Task: estimate the GGA-PBEsol result for Ni$_2$SeO (space group No. 123).
Answer: cell volume per atom 12 Å3/atom

Task: estimate the HSE06 result for a two-dimensional structure of Sb$_2$SeTe$_2$.
Answer: calculated E$_g$^dir 1.234 eV

Q: What does MACE-MPA-0 (machine-learned potential) give for GeSb$_2$Te$_4$ (GST124) (space group No. 166) (uniaxial [1$\bar{1}$00] strain of -2.25%)?
A: The cell volume per atom is 30 Å3/atom.

Task: estimate the GGA-PBEsol result for Nb$_4$VSe$_8$ (space group No. 194).
Answer: electronic density of states near the Fermi level (within about 0.4 eV) 0.408 states/eV per atom, DOS spin polarization near E$_F$ 29.96 % and largest local magnetic moment (spin contribution) 1.540 Bohr magnetons

Q: What does r²SCAN give for RuTiS$_4$ (space group No. 65)?
A: The electronic density of states near the Fermi level (within about 0.2 eV) is 0.553 states/eV per atom.

Task: estimate the GGA-PBEsol result for FeTaO4 (space group P2/c).
Answer: net magnetic moment μ 0.8 μB/atom

Task: estimate the PET-OMat-S (machine-learned potential) result for Ru$_2$ZrN$_3$ (space group No. 139).
Answer: E$_{form}$ -0.2 eV/atom

Task: estimate the PET-OMat-S (machine-learned potential) result for Ta$_2$NbCo$_9$ (space group No. 164) (uniaxial [11$\bar{2}$0] strain of +1.5%).
Answer: cell volume per atom 12 Å3/atom

Task: estimate the LDA result for Pt2Ni2SiGe3 (space group Pm).
Answer: cell volume per atom 14 Å3/atom

Task: estimate the LDA result for TaNS (space group No. 14).
Answer: crystal density 9.611 g/cc, mean nearest-neighbor separation 2.193 Å, unit-cell edge length a 5.226 Å, unit cell dimension b 5.572 Å, cell parameter along the c axis 5.444 Å and conventional unit cell angle β 98.18 degrees

Q: What does GGA-PBE give for AgInSeTe (space group No. 24) (-2.4% (001) biaxial strain, out-of-plane dimension fixed)?
A: The strain energy is 10.39 meV per atom and the average in-plane stress (tensile positive) is -2.285 GPa.

Task: estimate the GGA-PBEsol result for ordered Al$_2$Hf$_{0.5}$Ti$_{0.5}$O$_5$ (space group No. 38) (-2.4% (001) biaxial strain).
Answer: directional harmonic mean hole mass ⟨1/m$_h$*⟩⁻¹ 0.961 m0, strain energy 15.23 meV per atom and average in-plane stress (tensile positive) -9.472 GPa

Q: What does rigid-ion Morse (force field) give for ordered Sn$_{0.25}$Ge$_{0.5}$Si$_{0.25}$O$_2$ (space group No. 143) (external pressure of 15 GPa)?
A: The cell volume per atom is 16 Å3/atom.

Q: What does r2SCAN+rVV10 give for Sc2YLuO6 (space group P3m1) (remark: doubtful: it includes the strain energy of another functional's geometry)?
A: The E$_{form}$ is -3.9 eV/atom.

Task: estimate the r²SCAN result for ScAl3N4 (space group P3m1).
Answer: directional harmonic mean hole mass ⟨1/m$_h$*⟩⁻¹ 1.377 m0

Q: What does GGA-PBEsol give for LuKTe$_2$ (space group No. 140)?
A: The directional harmonic mean hole mass ⟨1/m$_h$*⟩⁻¹ is 0.801 m0.

Task: estimate the GGA-PBEsol result for CdO (cadmium oxide) (space group No. 216).
Answer: Hill-averaged shear modulus G$_H$ 15.40 GPa, Hill Young's modulus E$_H$ 44.04 GPa, elastic stiffness c11 112.8 GPa, elastic stiffness c12 100.8 GPa and elastic stiffness c44 28.38 GPa

Q: What does EAM (force field) give for TaWMoAl (space group No. 216) (remark: without LO-TO splitting)?
A: The highest-frequency Γ mode without LO–TO splitting is 282 1/cm.

Q: What does GGA-PBEsol give for ordered SrZr$_{0.5}$Ti$_{0.5}$O$_3$ (space group No. 87) (uniaxial [001] strain of -0.5%)?
A: The strain energy is 0.280 meV per atom and the σ$_{uniaxial}$ (tensile > 0) is -1.484 GPa.

Task: estimate the PBE+D3(BJ) result for InB$_7$N$_8$ (space group No. 187).
Answer: crystal density 2.917 g/cc, mean nearest-neighbor separation 1.588 Å, unit-cell edge length a 2.750 Å, cell parameter along the c axis 26.29 Å and average In-site bond length (3 nearest neighbors) 1.588 Å

Task: estimate the GGA-PBE result for Na$_3$CaLaSe$_4$ (space group No. 215).
Answer: cell volume per atom 33 Å3/atom

Task: estimate the GGA-PBEsol result for NiGe (nickel germanide) (space group No. 194).
Answer: E$_{form}$ -0.3 eV/atom

Q: What does GGA-PBE give for CrVTe$_4$ (space group No. 74) (external pressure of 2 GPa)?
A: The calculated energy band gap is 0.0 eV.

Q: What does GGA-PBEsol give for β-molybdenum disilicide?
A: The cell volume per atom is 13 Å3/atom.
Measurements on MoSi2 (I4/mmm) find a volume of 13.42 Å³/atom (diffraction).